- ZrSeTe (P63mc): DFT-LDA volume 26.4 Å3/atom
- LiGe2 (#166): DFT (PBEsol) formation energy -0.14 eV atom⁻¹
- Hf10PdPt (#12): DFT-LDA average DOS within approximately ±0.4 eV of the Fermi level 1.171 states/eV per atom
- wurtzite-stannite CZTSe: DFT (PBEsol) calculated energy band gap 0.00 eV [measured: Cu2ZnSnSe4 (kesterite, I-4): band gap 1.0 eV (approximate value)]
- LaY2ScP4 (#74), -1.5% biaxial strain in the (001) plane: r2SCAN meta-GGA unit-cell edge length a 7.959 Å, b 11.24 Å, unit cell dimension c 8.157 Å, theoretical density 4.419 g/cm^3, nearest-neighbor distance averaged over all atoms 2.794 Å, d_min(Sc–first shell) 2.812 Å
- Cu4AgGa (#65): MACE-MPA-0 (machine-learned potential) formation energy 0.01 eV atom⁻¹
- ordered PdSi1.5Ge0.5 (#224): DFT-LDA average DOS within approximately ±0.4 eV of the Fermi level 0.323 states/eV per atom
- CuZrF6 (copper(II) hexafluorozirconate) (#148): PBEsol+DMFT maximum PM-phase persistent d-shell moment 0.959 Bohr magnetons, maximum equal-time d-shell moment 0.981 Bohr magnetons
- Zn3STe2 (#24): DFT-LDA average DOS within approximately ±0.4 eV of the Fermi level 0.064 states/eV per atom
- Au2Ag2Ga (P4/mbm): DFT (PBEsol) average DOS within approximately ±0.2 eV of the Fermi level 0.320 states/eV per atom, E − E(C2/c) 82.21 meV/atom
- Zr4PdNi (#97): r2SCAN meta-GGA average DOS within approximately ±0.2 eV of the Fermi level 1.019 states/eV per atom, arithmetic mean of the Voigt and Reuss shear moduli 11.20 GPa, aggregate Young's modulus Y (VRH) 32.63 GPa, elastic stiffness coefficient c11 168.6 GPa, elastic stiffness coefficient c12 135.0 GPa, elastic stiffness coefficient c13 90.12 GPa
- ordered Cd0.8Hg0.2S0.8Te0.2 (#44): Stillinger-Weber (force field) volume 26.5 Å3/atom
- Ca2Ag (#189): SCAN (remark: doubtful) average DOS within approximately ±0.2 eV of the Fermi level 0.604 states/eV per atom
- ordered Al0.8Ga0.2P (#82): PET-MAD-S 1.6 (machine-learned potential) B_0 80 GPa
- Ni7Ag4 (#12): SevenNet-l3i5 (machine-learned potential) volume 13.6 Å3/atom
- Hf2N (dihafnium nitride) (#141): r2SCAN meta-GGA theoretical density 13.31 g/cm^3, nearest-neighbor distance averaged over all atoms 2.210 Å, unit-cell edge length a 4.445 Å, unit cell dimension c 9.369 Å, average distance from the Hf site to its 3 nearest neighbors 2.221 Å
- bcc niobium, -3% uniaxial strain along [001]: r2SCAN meta-GGA theoretical density 8.609 g/cm^3, nearest-neighbor distance averaged over all atoms 2.856 Å, d_min(Nb–first shell) 2.856 Å, d_max from Nb to its first coordination shell 2.856 Å, strain averaged over the two transverse directions 1.189 % [measured: unstrained Nb (bcc, Im-3m): density 8.578 g/cm³ (single crystal)]
- HfS3 (hafnium trisulfide) (#63): HSE06+D3 calculated lowest direct bandgap 1.800 eV [measured: HfS3 (monoclinic ZrSe3-type, P21/m): smallest direct gap 2.3 eV (nanostructure, UV-vis-NIR absorption)]
- ordered PbHg0.5Zn0.5Se2 (#47): DFT (PBEsol) volume 24.7 Å3/atom
- Cu2NbVO6 (#146), -4.5% uniaxial strain along [0001], other dimensions held: r2SCAN meta-GGA calculated energy band gap 0.80 eV
- NaAlSe2 (#140): PBEsol+D3(BJ) B_0 39 GPa
- AgCu5 (#189): BLYP (remark: without LO-TO splitting) highest optical phonon frequency at Γ 220 1/cm
- RbCuInF6 (#149): r2SCAN meta-GGA theoretical density 3.970 g/cm^3, nearest-neighbor distance averaged over all atoms 2.124 Å, unit-cell edge length a 5.503 Å, unit cell dimension c 6.026 Å, average distance from the In site to its 6 nearest neighbors 2.092 Å
- α-Ti3C2Si: r2SCAN meta-GGA average DOS within approximately ±0.4 eV of the Fermi level 0.302 states/eV per atom